russellite bismuth tungsten oxide by r2SCAN, of the electrons alone, at long wavelengths → refractive index (RI) 2.385, n_max − n_min 0.046
Na2LiP (F-43m) by r2SCAN → E_form -0.51 eV per atom
ilmenite-type lithium metaniobate (R-3) by r2SCAN → maximum phonon frequency ω_max at the Gamma point (no NAC) 789 cm⁻¹, dominant Raman peak position (120–400 cm⁻¹ window) 270 cm⁻¹, dS/dΩ of the strongest Raman line within 120–400 cm⁻¹ 133.1 10⁻⁹ per cm and steradian, differential Raman cross-section per unit volume summed over all non-LO lines between 120 and 400 cm⁻¹ 390.4 10⁻⁹ per cm and steradian, fraction of the full spectrum's integrated Raman intensity due to the strongest line from 120 to 400 cm⁻¹ 11 % [observed: highest zone-centre phonon 738 cm⁻¹ (powder, Raman scattering)]
Ca5SnSb2 (I4/mcm) by r2SCAN+rVV10 → E_form -1.03 eV per atom
NbCdO3 (I4_122) by r2SCAN → E_form -2.23 eV per atom
HBO2 (R3) by PBEsol → E_form -1.97 eV per atom [observed: HBO2 (phase not stated): formation enthalpy -794.25 kJ/mol (298.15 K)]
CdYCsSe3 (Cmcm) by DD-r2SCANH with spin-orbit coupling → computed bandgap energy 3.69 eV [observed: optical gap 2.54 eV (for light along the 11.1 Å axis, at an unstated temperature, by optical absorption, on a single crystal)]
GaLiF4 (P2_1/c) by r2SCAN → cell volume per atom 10.4 A^3/atom
KRuHgAs (P4/nmm) by r2SCAN → total magnetic moment per atom 0.00 μ_B/atom
Be5Sc (P6/mmm) by r2SCAN → cell volume per atom 10.4 A^3/atom
Li2SrSiS4 (I-42m) by r2SCAN → total magnetic moment per atom 0.00 μ_B/atom
Bi2Zn2NaRb (P-3m1) by r2SCAN → E_form -0.33 eV per atom
SnLiN (P6_3mc) by r2SCAN+rVV10 → E_form -0.30 eV per atom
NiCaAs (P6_3/mmc) by PBEsol → cell volume per atom 18.9 A^3/atom
Ni2BaP4 (I4/mmm) by PBEsol → crystal density 5.23 g/cm³, density of states at the Fermi level 0.36 per eV per atom
zinc monoxide by r2SCAN → cell volume per atom 11.8 A^3/atom [observed: volume 11.80 Å³/atom (diffraction)]
RuThSi3 (I4mm) by PBEsol, at 300 K with vibrations → V(300 K) from PBEsol including phonons 17.48 A^3/atom
β-ThNa2F6 by r2SCAN → electronic contribution to the dielectric constant 2.29, frequency of the lowest-lying optic mode at the zone centre 52 cm⁻¹, highest optical phonon frequency for q → 0 including the nonanalytic term 475 cm⁻¹, average frequency ω_avg of the polar lattice vibrations 70 cm⁻¹
double perovskite Cs2NaScCl6 (Fm-3m) by r2SCAN+rVV10 → total magnetic moment per atom 0.00 μ_B/atom
K3H3O (Cm) by rev-vdW-DF2 → crystal density 1.72 g/cm³
tellurium(IV) oxide (P2_1/c) by optB86b-vdW → crystal density 5.76 g/cm³, signed distance to the hull of all other phases (positive above) 7 meV per atom [observed: TeO2 (paratellurite, P41212): density 5.99 g/cm³ (298 K)]
NaW3Se9 (P1) by r2SCAN+rVV10, from the Fermi surface → average plasma frequency ω_p 1.73 eV
Bi5Ba3Sb4 (P4/mmm) by r2SCAN+rVV10 → cell volume per atom 32.1 A^3/atom
KZnCO3F (P-6) by r2SCAN → total magnetic moment per atom 0.00 μ_B/atom
lead disulfide (I4/mcm) by r2SCAN+rVV10 (remark: without LO-TO splitting) → highest-frequency Γ mode without LO–TO splitting 499 cm⁻¹
AuNa2 (Cmcm) by r2SCAN → cell volume per atom 29.0 A^3/atom [observed: AuNa2 (I4/mcm): volume 25.31 Å³/atom (diffraction)]
ThSeS (P2_1/m) by r2SCAN → cell volume per atom 33.6 A^3/atom
CaCu2Al2 (I4/mmm) by r2SCAN → ρ_ph(300 K) along the best-conducting direction (r2SCAN) 7.61 μΩ cm, resistivity anisotropy ρ_max/ρ_min (r2SCAN) 1.53, Ziman resistivity ρ_e-ph at T = 77 K (r²SCAN) 1.20 μΩ cm, r2SCAN relative temperature coefficient of the electron-phonon resistivity, d(ln ρ)/dT, at room temperature 0.374 % per K, electron transport lifetime τ_tr at room temperature (Drude model, r2SCAN) 12.9 fs, plasma energy ħω_p (r2SCAN) 6.64 eV
Cs2NiVI6 (Fm-3m) by r2SCAN+U → average electron effective mass 1.31 m0
NbCu2NaS4 (P-42m) by r2SCAN+rVV10 → ε_s 6.2
AuRbTe (Cmcm), temperature: 600, doping: 20 by r2SCAN's bands with HSE06's correction to the gap (with spin-orbit coupling) → computed bandgap including spin-orbit coupling (negative if the bands overlap) 1.46 eV
In3BS3 (P21/m) by r2SCAN → crystal density 3.98 g/cm³, signed distance to the hull of all other phases (positive above) 214 meV per atom, cohesive energy E_c 3.58 eV per atom